First-principles data

La2O2Se [P-3m1], -3% biaxial strain in the (0001) plane / PBEsol / average volume per atom 19.8 A^3/atom; vs lab value: unstrained La2O2Se (P-3m1): volume = 20.44 Å³/atom (diffraction)
SnGe$_4$Si [P2$_1$] / r2SCAN (remark: doubtful: the gap is so narrow that the bands may be inverted) / directionally averaged hole effective mass (harmonic mean) 0.082 m_0